[PBEsol] CuAu (Pm-3m): volume = 14.2 Å³/atom; vs expt.: CuAu (P4/mmm): volume = 14.39 Å³/atom (diffraction)
[PBEsol] SnAgSc (P63mc): volume = 20.8 Å³/atom; vs expt.: SnAgSc (P-62m): volume = 20.94 Å³/atom (293 K, diffraction)
[MACE-MPA-0 (machine-learned potential)] ZnCdMg6O8 (P4/mmm): volume = 10.4 Å³/atom
[CAM-B3LYP] MgCd3Se2Te2 (P3m1): calculated energy gap = 3.77 eV
[r2SCAN] famatinite In0.25Ga0.75As, pressurized to 3 GPa: volume = 23.1 Å³/atom
[r2SCAN+rVV10] CuAuTa (P-6m2): formation enthalpy = -0.04 eV per atom
[PBEsol] GaAlIn2Se6 (P1) (remark: doubtful): static εr = 12.1
[MACE-MPA-0 (machine-learned potential)] Al2STe2 (Imm2): volume = 30.5 Å³/atom
[r2SCAN] Ti2TaSi3C6 (P3m1): unit-cell edge length a = 3.197 Å, cell parameter along the c axis = 16.10 Å, ρ_calc = 5.047 g cm⁻³, average nearest-neighbor distance = 1.950 Å
[LDA (VWN)] Ta4TiW5 (P4/mmm): electronic DOS in a window of about ±0.2 eV centered on the Fermi energy = 0.904 states/eV per atom
[LDA] Si4CGe3 (Amm2), at 3 GPa: calculated energy gap = 0.00 eV
[PBEsol] In6As5Sb (P-4m2): frequency of the lowest Γ-point optical mode (negative values denote imaginary frequencies) = 32.72 cm⁻¹, lattice thermal conductivity (κxx + κyy + κzz)/3 at 300 K = 11.66 W/m·K, lattice thermal conductivity κ⊥ (normal to c) at 300 K = 12.60 W/m·K, isotropic average of the lattice thermal conductivity tensor at 300 K in the absence of isotopic disorder = 11.68 W/m·K
[HISS] Hf2CS MAX phase: electronic DOS in a window of about ±0.2 eV centered on the Fermi energy = 0.153 states/eV per atom
[rVV10] Sn2OH2 (C2/m): bulk elastic modulus = 16 GPa
[PBEsol] Cu2TlKCl4 (I222): harmonic mean of the directional hole effective masses = 1.601 m_e, VRH shear modulus G = 5.70 GPa, Young's modulus (Voigt–Reuss–Hill average) = 15.09 GPa, Hill-averaged Poisson ratio = 0.324, longitudinal acoustic velocity (polycrystalline average) = 2.306 km/s, transverse wave speed cT in a polycrystalline solid = 1.176 km/s
[r2SCAN] WTi3 (Immm): resistivity ρ at 300 K = 61.9 μΩ cm